compound, space group, case, theory, remark, result, observed
Cs2MnS2, No. 72, -, r2SCAN, not the ground state, volume 33.4 Å³/atom, volume 33.54 Å³/atom (diffraction)
ordered Si0.5Ge0.5, No. 187, -1.5% biaxial strain in the (10-10) plane, PET-OMat-S (machine-learned potential), without LO-TO splitting, maximum zone-center phonon frequency (no LO-TO splitting) 465 cm-1, "Si0.5Ge0.5 (diamond-type random alloy, Fd-3m): highest zone-centre phonon 490 cm⁻¹ (film, 300 K, Raman scattering)"
ordered In0.75Ga0.25As0.5Sb0.5, No. 8, +2.4% biaxial strain in the (010) plane, r2SCAN, -, calculated E_gap 0.00 eV, -
TaMoS2Se2, No. 156, at 4.5 GPa, PBE+D3(BJ), -, electronic density of states near the Fermi level (within about 0.2 eV) 0.450 states/eV per atom, -
Co12Ni8B6Sb3, No. 225, -, PBE, -, cell parameter a 10.66 Å, -
MnZnOS, P3m1, "-2.25% uniaxial strain along [0001], other dimensions held", PBE, doubtful, calculated E_gap 0.15 eV, -
In5GaTe4Se2, -, "two-dimensional crystal, +3% biaxial strain in its plane", PET-MAD-S 1.6 (machine-learned potential), -, energy relative to the unstrained structure 12.13 meV per atom; average in-plane stress (tensile positive) 1.601 N/m, -
Ru3Rh2Al5, No. 123, -1% biaxial strain in the (100) plane, vdW-DF-cx, doubtful: it includes the strain energy of another functional's geometry, energy relative to the unstrained structure 4.511 meV per atom, -